First-principles data

## ordered AlP0.5Sb0.5 in R3m, No. 160, (10-10)-plane biaxial strain: -4.5%, cell clamped out of plane
CAM-B3LYP results
calculated electronic band gap: 3.3 eV

## delafossite CuScO2 in R-3m, No. 166, +1.5% isotropic strain within the (11-20) plane
MACE-MPA-0 (machine-learned potential) results
min. optical phonon freq. at Γ (imag. as negative): 122.0 cm⁻¹

## Al4AgNi2Co in P4/mmm, No. 123
PBEsol results
calculated electronic band gap: 0.0 eV

## VTa5CN5 in P3m1, No. 156
PBEsol results
remark: without LO-TO splitting
maximum zone-center phonon frequency (no LO-TO splitting): 703 cm⁻¹

## ordered In0.5Al0.5S in C2, No. 5
PBEsol results
formation enthalpy: -0.8 eV per atom

## SnTl2CaSe4 in I-42m, No. 121
HSE06 results
average volume per atom: 30 Å³/atom

## PtTe2 in Pnnm, No. 58
HISS results
average volume per atom: 25 Å³/atom
experiment: PtTe2 (P-3m1): volume 24.43 Å³/atom (diffraction)

## SnPb2Br6 in R-3m, No. 166
rVV10 results
average electron effective mass: 0.39 m0